DFT results

Calculations on Ho2Cr12As7 (space group Pm) with GGA-PBE yield a formation energy of -0.3 eV per atom.
Calculations on an atomically thin sheet of ordered Bi2Te0.5Se2.5 with SevenNet-l3i5 (machine-learned potential) yield a formation energy of -0.4 eV per atom.
With GGA-PBE, we obtain for Ta2NbZrSi4 (space group Pmmm, orthorhombic) (remark: doubtful: it includes the strain energy of another functional's geometry) a formation energy of -0.3 eV per atom.
Calculations on cubic V3Si with r²SCAN yield a formation energy of -0.5 eV per atom. As measured, it has a formation enthalpy of -154.9 kJ/mol (cubic).
With LDA, we obtain for Mg2YPO2 (space group I4/mmm) (remark: doubtful: it includes the strain energy of another functional's geometry) a formation energy of -2.3 eV per atom.
With LDA, we obtain for Cs2Pb2H3Br3 (space group Pmm2) (remark: doubtful: it includes the strain energy of another functional's geometry) a formation energy of -0.7 eV per atom.
With GGA-PBEsol, we obtain for BePt2Si (space group Fm-3m, cubic) a formation energy of -0.5 eV per atom.
Calculations on Pb8HgAu (space group C222, orthorhombic) with MACE-MPA-0 (machine-learned potential) yield a formation energy of 0.0 eV per atom.
Calculations on ThZn2 (space group P6/mmm) with rVV10 yield a formation energy of -0.3 eV per atom.
Calculations on Au2InAs (space group Pmn21) with GGA-PBE (remark: doubtful: it includes the strain energy of another functional's geometry) yield a formation energy of 0.0 eV per atom.
With r²SCAN, we obtain for CsOs2S6 (space group Fd-3m) (remark: doubtful: it includes the strain energy of another functional's geometry) a formation energy of -0.2 eV per atom.
Calculations on GeSi5 (space group Imm2, orthorhombic) with WC (remark: doubtful: it includes the strain energy of another functional's geometry) yield a formation energy of 0.0 eV per atom.
Calculations on TiZrBa2O6 (space group P4mm, tetragonal) with GGA-PBE yield a formation energy of -3.2 eV per atom.
With GGA-PBEsol, we obtain for CuCo (space group Cmmm, orthorhombic) a formation energy of 0.2 eV per atom.
Calculations on AgRe (space group Pm-3m, cubic) with RPBE yield a formation energy of 1.2 eV per atom.
Calculations on ordered Sn0.5Si0.5O2 (space group Cmmm, orthorhombic) with r²SCAN yield a formation energy of -2.3 eV per atom.
With GGA-PBEsol, we obtain for HgBe3S2Se2 (space group R3m, rhombohedral) a formation energy of -0.6 eV per atom.
With WC, we obtain for Nb2SrLi2O7 (space group I4/mmm, tetragonal) (remark: doubtful: it includes the strain energy of another functional's geometry) a formation energy of -2.8 eV per atom.
Calculations on ordered W0.5Mo0.5O3 (space group P4mm, tetragonal) with LDA (remark: doubtful: it includes the strain energy of another functional's geometry) yield a formation energy of -2.4 eV per atom.
Calculations on AlInTi6C2 (space group P4/mmm, tetragonal) with PW91 (remark: doubtful: it includes the strain energy of another functional's geometry) yield a formation energy of -0.6 eV per atom.
With revTPSS, we obtain for PbSiAs2 (space group R3m, rhombohedral) (remark: doubtful: it includes the strain energy of another functional's geometry) a formation energy of 0.3 eV per atom.
Calculations on Ti6O (space group P-31m, trigonal) with WC yield a formation energy of -0.9 eV per atom.
With GGA-PBEsol, we obtain for Cr3Si (space group Pm-3n, cubic) (remark: doubtful: it includes the strain energy of another functional's geometry) a formation energy of -0.4 eV per atom. Experimentally, it has a formation enthalpy of -138.1 kJ/mol (A15).
With optB86b-vdW, we obtain for SnCoMn (space group P63/mmc, hexagonal) (remark: doubtful: it includes the strain energy of another functional's geometry) a formation energy of 0.0 eV per atom.
With GGA-PBE, we obtain for WSi2 (space group P6/mmm) a formation energy of 0.3 eV per atom. Measurements on WSi2 (MoSi2-type, C11b, I4/mmm) find a formation enthalpy of -92 kJ/mol (298 K).
With PW91, we obtain for tetragonal K2SnBr6 (space group P4/mnc) (remark: doubtful: it includes the strain energy of another functional's geometry) a formation energy of -1.3 eV per atom. In the lab, K2SnBr6 (P21/c) shows a formation enthalpy of -1214 kJ/mol (at 298 K, by solution calorimetry).
Calculations on Cu3TaTi2 (space group P3m1, trigonal) with GGA-PBEsol yield a formation energy of 0.2 eV per atom.
With SevenNet-0 (machine-learned potential), we obtain for Nb4CAs3 (space group Pmmm) a formation energy of -0.5 eV per atom.
Calculations on t-HfO2 with revPBE (remark: doubtful: it includes the strain energy of another functional's geometry) yield a formation energy of -3.3 eV per atom. As measured, HfO2 (monoclinic, P21/c) has a formation enthalpy of -1144.7 kJ/mol, or -3.9547 eV/atom (298 K).
Calculations on ZrHf2SSe5 (space group P3m1, trigonal) with PET-OMat-S+D3(BJ) (machine-learned potential) yield a formation energy of -1.4 eV per atom.
Calculations on Co7Mo3Nb2W (space group R3m, rhombohedral) with GGA-PBEsol yield a formation energy of -0.1 eV per atom.
With PET-OMat-S (machine-learned potential), we obtain for Au2Rh2CSe (space group P4mm, tetragonal) (remark: doubtful: it includes the strain energy of another functional's geometry) a formation energy of 0.7 eV per atom.